Benchmark for B2S3 (P21/c)

Volume. Calculations give 19.69 Å³/atom with r2SCAN+rVV10. In the lab it is 20.04 Å³/atom (diffraction).

Formation energy. Calculations give -0.479 eV/atom with r2SCAN+rVV10. Experiment gives -252.3 kJ/mol, or -0.523 eV/atom (formation enthalpy, monoclinic, 298 K).

Density. Calculations give 1.99 g/cm³ with r2SCAN+rVV10. Experiment gives 1.93 g/cm³ (monoclinic) and 1.95 g/cm³ (monoclinic, directly measured density).